DFT results

When BaCu2As4 (Fddd) is calculated with r2SCAN+rVV10, the volume is 21.9 Å³/atom.

When CaLaPb (Pnma) is calculated with r²SCAN, the volume is 33.8 Å³/atom.

As measured, PdH (Fm-3m) has a volume of 8.52 Å³/atom (diffraction). When fcc PdH is calculated with r²SCAN, the volume is 8.7 Å³/atom.

We ran r²SCAN on PbZr5Te3Se (P3m1) and found that its volume is 23.5 Å³/atom.